Calculated properties

With DFT-HSE06, we obtain for Li3Y2NpTe6 (C2/m) a computed Eg (direct) of 1.75 eV.

Calculations on Cs3Hg2MnCl9 (R-3m) with r2SCAN+U+rVV10 yield a computed Eg (direct) of 1.54 eV and a computed Eg (with SOC) of 1.46 eV.

Calculations on (CH3NH3)2NaRuBr6 (C2/m) with DFT-HSE06 yield a computed Eg (direct) of 2.02 eV.

With DFT-HSE06, we obtain for C16H15N3S2 (P-1) a computed Eg (direct) of 2.75 eV and a computed Eg (with SOC) of 2.72 eV.

With DFT-HSE06, we obtain for rhombohedral CmBr2F (R3m) a computed Eg (direct) of 4.85 eV and a computed Eg (with SOC) of 4.31 eV.

Calculations on monoclinic ZrThF8 (P21/c) with DFT-HSE06 yield a computed Eg (direct) of 8.30 eV, a computed Eg (with SOC) of 8.24 eV and a computed smallest same-k valence-to-conduction gap with SOC of 8.26 eV.

With DFT-HSE06, we obtain for orthorhombic Mo2LuKO8 (Pbcn) a computed Eg (direct) of 4.98 eV and a computed Eg (with SOC) of 4.97 eV.

Calculations on La2Pr2O4Se3 (Amm2) with DFT-r2SCAN (remark: 4f levels left out) yield a computed Eg (direct) of 1.80 eV.

With DFT-HSE06, we obtain for tetragonal TaCsN2 (I-42d) a computed Eg (direct) of 3.26 eV, a computed Eg (with SOC) of 3.14 eV and a computed smallest same-k valence-to-conduction gap with SOC of 3.19 eV. As measured, TaCsN2 (Fd-3m) has a band gap of 2.2 eV (powder, diffuse reflectance).

With DFT-HSE06, we obtain for triclinic Cd(CH4N2S)2(SCN)2·2H2O (P-1) a computed Eg (direct) of 4.83 eV and a computed Eg (with SOC) of 4.73 eV.

Calculations on hexagonal AuF3 (P6122) with DFT-HSE06 yield a computed Eg (direct) of 3.62 eV, a computed Eg (with SOC) of 3.47 eV and a computed smallest same-k valence-to-conduction gap with SOC of 3.49 eV.

With DFT-HSE06, we obtain for monoclinic V2Ca3O7 (Cm) a computed Eg (direct) of 2.08 eV.

Calculations on rhombohedral SnCoF6 (R-3) with DFT-HSE06 yield a computed Eg (direct) of 4.20 eV and a computed Eg (with SOC) of 4.18 eV.

Calculations on tetragonal VK2Cl4 (I4/mmm) with DFT-HSE06 yield a computed Eg (direct) of 4.05 eV.

With DFT-HSE06, we obtain for monoclinic Sr2Se3 (C2/c) a computed Eg (direct) of 2.59 eV and a computed Eg (with SOC) of 2.47 eV.

Calculations on Sr2MoO5 (P1) with DFT-HSE06 yield a computed Eg (direct) of 3.32 eV and a computed Eg (with SOC) of 3.19 eV.

Calculations on triclinic C22H18Cr2HgO10 (P-1) with DFT-HSE06 yield a computed Eg (direct) of 3.41 eV, a computed Eg (with SOC) of 3.43 eV and a computed smallest same-k valence-to-conduction gap with SOC of 3.45 eV.

Calculations on scotlandite (PbSO3) with DFT-HSE06 yield a computed Eg (direct) of 4.44 eV, a computed Eg (with SOC) of 3.88 eV and a computed smallest same-k valence-to-conduction gap with SOC of 3.88 eV.

Calculations on rhombohedral LaRbO2 (R-3m) with DFT-HSE06 yield a computed Eg (direct) of 4.86 eV and a computed Eg (with SOC) of 4.78 eV.

With DFT-HSE06, we obtain for SrCo2(HAsO4)(AsO4)(OH)·H2O (P21/c) a computed Eg (direct) of 4.24 eV.

With DFT-HSE06, we obtain for tetragonal PbLi2RbF5 (P4/mmm) a computed Eg (direct) of 5.98 eV, a computed Eg (with SOC) of 5.66 eV and a computed smallest same-k valence-to-conduction gap with SOC of 5.66 eV.

Calculations on La2Cr3O12 (Fddd) with DFT-HSE06 yield a computed Eg (direct) of 3.60 eV and a computed Eg (with SOC) of 3.60 eV.

With DFT-HSE06, we obtain for trigonal RhLaTeO6 (P-31c) a computed Eg (direct) of 4.14 eV, a computed Eg (with SOC) of 4.07 eV and a computed smallest same-k valence-to-conduction gap with SOC of 4.10 eV.

With r2SCAN+U, we obtain for monoclinic Pu2TlNaCl8 (P2/m) a computed Eg (direct) of 2.02 eV and a computed Eg (with SOC) of 1.84 eV.

With r2SCAN+rVV10, we obtain for triclinic C8H8N2O4S2 (P-1) a computed Eg (direct) of 4.42 eV.

With DFT-HSE06, we obtain for tetragonal SrLi2KH5 (P4/mmm) a computed Eg (direct) of 2.91 eV and a computed Eg (with SOC) of 1.67 eV.

With DFT-HSE06, we obtain for TlAgCa2Cl6 (R3) a computed Eg (direct) of 4.99 eV, a computed Eg (with SOC) of 4.77 eV and a computed smallest same-k valence-to-conduction gap with SOC of 4.81 eV.

With DFT-HSE06, we obtain for monoclinic NbNiLi4O6 (C2) a computed Eg (direct) of 2.47 eV.

Calculations on cubic BiBa2SbO6 with DFT-HSE06 yield a computed Eg (direct) of 4.02 eV, a computed Eg (with SOC) of 2.44 eV and a computed smallest same-k valence-to-conduction gap with SOC of 3.74 eV.

With r2SCAN+U, we obtain for monoclinic Ni3OF5 (P21) a computed Eg (direct) of 1.41 eV.

With r2SCAN+rVV10, we obtain for monoclinic RbCsSiOSeS (C2/m) a computed Eg (direct) of 3.58 eV.

With DFT-HSE06, we obtain for tetragonal MoTiCrO6 (P42nm) a computed Eg (direct) of 1.59 eV.